Task: estimate the DFT-PBE result for the (11-20) surface of α-LiAlO2 in R-3m (8.4 Å film).
Answer: theoretical energy band gap 3.52 eV

Task: estimate the DFT-PBEsol result for Li3Au2F5 in Immm.
Answer: theoretical energy band gap 0.00 eV

Task: estimate the DFT-PBEsol result for a 2D sheet of Mo4Se3Te5.
Answer: theoretical energy band gap 1.20 eV

Q: What does RPBE give for a 2D sheet of hexagonal niobium(IV) selenide in P6_3/mmc, #194 (N = 2 layers)?
A: The theoretical energy band gap is 0.00 eV.
In experiments on bulk NbSe2 (P63/mmc), the band gap is 0 eV (a metal, no gap).

Q: What does vdW-DF give for the (010) surface plane of orthorhombic GeO4Sn in Cmmm, #65 (6.6 Å thin film)?
A: The theoretical energy band gap is 1.40 eV.

Q: What does DFT (LDA) give for the (100) surface plane of t-hafnium(IV) oxide (8.8 Å thin film)?
A: The theoretical energy band gap is 3.29 eV.
Experimentally, bulk HfO2 (phase not stated) has a band gap of 5.8 eV (approximate).

Q: What does DFT-HSE06 give for Sn3PbSe4 in Pm-3m?
A: The theoretical energy band gap is 0.00 eV.

Q: What does HSE06@PBE give for the (11-20) surface of CaHfO2F2 in R3m (5.5 Å film)?
A: The theoretical energy band gap is 6.13 eV.